Simulation summary

r²SCAN gives Os$_2$FeAl in P$\bar{3}$m1, No. 164 a shear modulus G of 125 GPa and a Young's modulus of 324 GPa. r²SCAN gives Fe$_2$SnGe in P4/nmm, No. 129 a ΔH$_f$ of 0.07 eV/atom. PBEsol+DMFT at 600 K with a fixed double counting, paramagnetic predicts that Nb$_2$Mn$_3$Be in R$\bar{3}$m, No. 166 (double counting: fixed, bands: pbesol, kelvin: 600) has a charge gap of the paramagnetic DMFT solution of 0.0 eV, a DMFT mass renormalization of 1.49, a DMFT electronic specific heat coefficient per formula unit of 25.0 mJ/(mol K²), a largest long-time local moment (z component, paramagnetic DMFT) of 0.57 μB and a maximum DMFT instantaneous local moment √⟨m_z²⟩ of 2.04 μB. r2SCAN+U+rVV10 predicts that Bi$_2$CoO$_5$ in P1, No. 1 has a ΔH$_f$ of -1.25 eV/atom. r2SCAN+U predicts that the (110) facet of Mn$_4$PtAl$_2$B$_4$O$_{12}$ in I$\bar{4}$2m, No. 121 (remark: may be polar) has a surface energy γ of 1.16 J/m^2. r2SCAN+rVV10 predicts that Mg$_3$TiSe$_5$ in P$\bar{3}$m1, No. 164 has a calculated electronic band gap of 0.00 eV. r2SCAN+rVV10 gives GeTeSe in P2$_1$/c, No. 14 a ΔH$_f$ of -0.15 eV/atom. r2SCAN+U predicts that Gd$_4$MgMnCr$_2$O$_{12}$ in P$\bar{1}$, No. 2 has a ΔH$_f$ of -3.16 eV/atom. r2SCAN+U predicts that BaCuO$_2$ in P6/mmm, No. 191 has a calculated electronic band gap of 0.47 eV. r2SCAN+U gives CaNiMoO4(O2) in P-1 a ΔH$_f$ of -1.99 eV/atom. r²SCAN predicts that BaTaAg in P21/m has a ΔH$_f$ of -0.09 eV/atom. r²SCAN gives Pd$_3$B$_2$ in Pmn2$_1$, No. 31 an atomic volume of 12.1 A^3/atom. r²SCAN predicts that CsCr$_2$F$_6$ in Imma, No. 74 has an atomic volume of 15.9 A^3/atom. r2SCAN+rVV10 gives As$_2$Te$_3$ in P2$_1$/c, No. 14 a bulk modulus B$_0$ of 20 GPa. Experiment gives As2Te3 (C2/m) a bulk modulus of 24 GPa (powder, high-pressure X-ray diffraction). r2SCAN+U predicts that La$_2$NiInO$_6$ in Pmn2$_1$, No. 31 (remark: the magnetic order is undecided) has a net spin moment of 0.10 μ_B/atom. r²SCAN predicts that Tl5Si2 in R-3m has a ΔH$_f$ of 0.34 eV/atom.